Computed values

We ran SevenNet-0 (machine-learned potential) on BaIrGa₆ (P4/mmm, No. 123) and found that its V/N is 20.7 Å3/atom. When C₃Si (Pmma, No. 51) (+1.5% biaxial strain in the (001) plane) is calculated with HSE06 hybrid DFT, the V/N is 8.1 Å3/atom. When CuAuLi₈ (I4₁/a, No. 88) (-1% biaxial strain in the (001) plane) is calculated with CHGNet 0.3.0 (machine-learned potential), the V/N is 16.0 Å3/atom. When ZrPdCuIn (F4̄3m, No. 216) is calculated with r2SCAN meta-GGA, the V/N is 17.1 Å3/atom. We ran MACE-MPA-0 (machine-learned potential) on TiW2Al5 (P4/mmm) (-0.5% uniaxial strain along [110]) and found that its V/N is 14.9 Å3/atom. We ran r2SCAN meta-GGA on antiperovskite La₃InN (Pm3̄m, No. 221) (+1.5% biaxial strain in the (001) plane) and found that its V/N is 27.7 Å3/atom. As measured, unstrained La3InN (Pm-3m) has a volume of 26.96 Å³/atom (diffraction). We ran r²SCAN+rVV10 on V2Ti3Hf2N7 (R3m) and found that its V/N is 9.8 Å3/atom. When dicopper telluride (P2₁/c, No. 14) is calculated with rVV10, the V/N is 18.8 Å3/atom. We ran HSE06 hybrid DFT on Co₂Cu₃Ni₃ (Pm, No. 6) (remark: doubtful: the cell isn't fully relaxed) and found that its V/N is 12.0 Å3/atom. We ran PET-OMat-S (machine-learned potential) on BaNiIrSi₂ (I4̄m2, No. 119) and found that its V/N is 20.3 Å3/atom. We ran DFT (PBEsol) on Ba2Mg6Si2Ge (Cm) and found that its V/N is 25.3 Å3/atom. When Hf₄NbCrN₆ (Amm2, No. 38) is calculated with r2SCAN meta-GGA (remark: doubtful: two programs disagree under PBEsol), the V/N is 11.3 Å3/atom.